First-principles data

At the PBE+D3(BJ) level, Sn3SiSe8 (space group P-3m1) (-1.5% biaxial strain in the (0001) plane) shows a volume of 24 Å³/atom.
According to r²SCAN, NbHfBa$_{2}$O$_{6}$ (space group P4/mmm) has a volume of 14 Å³/atom.
According to rigid-ion Morse (force field), c-zirconium oxide (at 2 GPa) has a volume of 11 Å³/atom. In the lab, ZrO2 (Fm-3m) at ambient pressure shows a volume of 10.99 Å³/atom (diffraction).
According to PBE, Os$_{2}$LiCs$_{2}$O$_{6}$ (space group R$\bar{3}$) has a volume of 27 Å³/atom.